DFT results

monoclinic Rh10SnPb (C2/m, monoclinic) by DFT-HSE06 -> density of electronic states g(E) within roughly 0.4 eV on either side of the Fermi level 0.781 states/eV per atom, maximum zone-centre vibrational frequency of the computational cell 223.9 cm^-1, E_mix (ref. Rh5Sn and Rh5Pb, both Cmmm) 1.920 meV/atom
monoclinic ZnCdOS (Cc, monoclinic) by r2SCAN+D3(BJ) -> directionally averaged hole effective mass (harmonic mean) 0.375 mₑ, E_mix (ref. Cd2OS and Zn2OS, both I-42d) -4.808 meV/atom
trigonal BaPtBiO6 (P312, trigonal), -0.5% axial strain in the [11-20] direction by MACE-MPA-0 (machine-learned potential) -> strain energy Es 0.107 meV/atom, uniaxial stress σ (positive in tension) -0.395 GPa
TaNi5 (P-62m) by LAK -> calculated band gap Eg 0.00 eV
tetragonal LiCuAl2Se4 (I-4, tetragonal) by DFT (LDA) -> static k value 8.6
CrB-type scandium monosilicide (Cmcm, orthorhombic), -1% axial strain in the [010] direction by DFT-HSE06 -> calculated band gap Eg 0.00 eV; vs experimental value: unstrained ScSi (Cmcm): band gap 0 eV (metallic, no gap)
TiSe (P-6m2) by BEEF-vdW -> mean atomic volume 17.4 Å^3/atom; vs experimental value: TiSe (P63/mmc): volume 17.06 Å³/atom (diffraction)
rhombohedral Y2CBr2 (R-3m, rhombohedral), shear strain of +1.2% between the [11-20] and [0001] directions by DD-RSH-CAM -> calculated minimum vertical band gap 1.937 eV
KLi2F3 (I4/mmm) by DFT-r2SCAN (remark: doubtful) -> directionally averaged hole effective mass (harmonic mean) 2.124 mₑ
orthorhombic Ba6Cu2AuBi3 (Immm, orthorhombic) by DFT-HSE06 -> E_f -0.74 eV per atom
cubic Cu7Ge (Fm-3m, cubic) by AM05 -> E_f -0.01 eV per atom
rhombohedral Sb2Al2PAs3 (R3m, rhombohedral) by BEEF-vdW -> mean atomic volume 28.4 Å^3/atom
SrCuIn2Ge (I4mm) by DFT (LDA) -> calculated band gap Eg 0.00 eV
IrSnSe4 (C2/m), +0.8% biaxial strain in the (100) plane by r2SCAN+D3(BJ) -> min. optical phonon freq. at Γ (imag. as negative) 65.34 cm^-1
CdHg2ZnS4 (Cm) by DFT-PBEsol -> calculated band gap Eg 0.30 eV
stannite-type Cu2CdSiTe4 by DFT-HSE06 -> calculated band gap Eg 1.28 eV